ZnAl2Se4 (I-4) by r2SCAN meta-GGA => electronic permittivity by r2SCAN 5.70
Ag2HgGeTeSe3 (P1) by r2SCAN meta-GGA => electronic permittivity by r2SCAN 10.49
sillenite-type Bi12SiO20 by r2SCAN meta-GGA => electronic permittivity by r2SCAN 5.63; vs experimental value: electronic permittivity 5.7 (long-wavelength limit of the refractive index squared)
Sc24Al40O95S (P1, no. 1) by r2SCAN meta-GGA => electronic permittivity by r2SCAN 3.74
Sr24BiSb7(BO3)8 (P-3m1, no. 164) by r2SCAN meta-GGA => electronic permittivity by r2SCAN 4.78
Ag2Al2TeSe3 (C2, no. 5) by r2SCAN meta-GGA => electronic permittivity by r2SCAN 6.52
Ag2SiSe3 (Cmc2_1, no. 36) by r2SCAN meta-GGA => electronic permittivity by r2SCAN 7.59
PbLa2Te4 (lead lanthanum telluride) (I-42d, no. 122) by r2SCAN meta-GGA => electronic permittivity by r2SCAN 12.26
Mg2Ti3O8 (magnesium titanium oxide) (P6_3mc, no. 186) by r2SCAN meta-GGA => electronic permittivity by r2SCAN 4.57
Sr6HoSc(BO3)6 (R-3) by r2SCAN meta-GGA => electronic permittivity by r2SCAN 3.09
SnC2O4 (C2/c) by r2SCAN meta-GGA => electronic permittivity by r2SCAN 3.38
MgCdZn2Te4 (magnesium cadmium zinc telluride) (I-42m, no. 121) by r2SCAN meta-GGA => electronic permittivity by r2SCAN 6.91